Simulation summary

| Formula | Symmetry | Method | Remark | Heat of formation [eV per atom] | expt. |
|---|---|---|---|---|---|
| TiCuRbN2 | P-4m2 | PET-MAD-S 1.6 (machine-learned potential) | - | -0.68 | - |
| orthorhombic CrLaO3 | - | DFT-PBE | not the ground state | -2.76 | formation enthalpy -1536 kJ/mol (298.15 K, from solid-state cell emf measured at 875-1175 K) |
| ordered Si0.5Ge0.5 | P-3m1 | DFT-r2SCAN | - | 0.02 | - |
| HfSiO4 | P-421m | DFT-r2SCAN | doubtful: it includes the strain energy of another functional's geometry | -3.24 | HfSiO4 (hafnon (zircon structure), I41/amd): formation enthalpy -2050.6 kJ/mol (298 K, drop solution calorimetry) |
| BaHfH6 | R-3m | PET-OMat-S (machine-learned potential) | - | -0.17 | - |
| cubic Laves phase LaAl2 | Fd-3m | DFT-PBE | - | -0.49 | formation enthalpy -151 kJ/mol (cubic, 298 K) |
| Al3AsSb2 | P3m1 | PET-OMAD-S (machine-learned potential) | - | -0.19 | - |
| Al6Pt6W | Cm | DFT-PBE | doubtful: it includes the strain energy of another functional's geometry | -0.62 | - |
| V3CuYO8 | P3m1 | PBE+U | - | -2.51 | - |
| Cu4MgS5 | I-4 | DFT-r2SCAN | - | -0.51 | - |
| GaTlSSe | P-6m2 | r2SCAN+D3(BJ) | doubtful: it includes the strain energy of another functional's geometry | -0.45 | - |
| ordered Ba0.5Ca0.5NbO3 | P4/mmm | DFT-r2SCAN | - | -3.10 | - |
| TaAlO4 | P2/c | DFT-PBEsol | - | -2.99 | - |
| InLiPCl | P-6m2 | DFT-PBE | - | -0.38 | - |
| MnP-type FeAs | Pnma | DFT-PBEsol | - | -0.20 | formation enthalpy -43.51 kJ/mol (westerveldite, 298.15 K) |
| InSb | Immm | DFT-r2SCAN | - | -0.04 | InSb (zincblende, F-43m): formation enthalpy -29.3 kJ/mol (298 K) |
| Nb2O5 | Pbam | DFT-PBEsol | - | -2.69 | Nb2O5 (high-temperature form, P2/m): formation enthalpy -454 kcal/mol, or -2.812 eV/atom (298 K) |
| InGaSeTe | P3m1 | r2SCAN+D3(BJ) | doubtful: it includes the strain energy of another functional's geometry | -0.50 | - |
| orthorhombic tridymite (SiO2) | C2221 | BLYP | - | -2.90 | SiO2 (alpha quartz, P3121): formation enthalpy -910.94 kJ/mol |
| Bi2SSeTe | R3m | PBE+D3(BJ) | - | -0.38 | - |
| MnCoV2O6 | R3 | PBE+U | - | -2.12 | - |
| MoZrN2 | P-6m2 | PW91 | doubtful: it includes the strain energy of another functional's geometry | -1.18 | - |
| In4P3As | Cm | SCAN | doubtful: it includes the strain energy of another functional's geometry | -0.32 | - |
| tetragonal perovskite SnSrO3 | - | SevenNet-l3i5 (machine-learned potential) | - | -2.21 | - |